DFT results

| Formula | Space group | Method | Remark | Result | experiment |
|---|---|---|---|---|---|
| cubic Pb2FeNbO6 | Fm-3m | HSE06 | not the ground state | calculated electronic band gap 2.6 eV | PbFe0.5Nb0.5O3 (perovskite, Cm): band gap 2.67 eV (ceramic) |
| CdPb2S3 | Immm | PBEsol | without LO-TO splitting | top zone-centre optical mode 235 1/cm | - |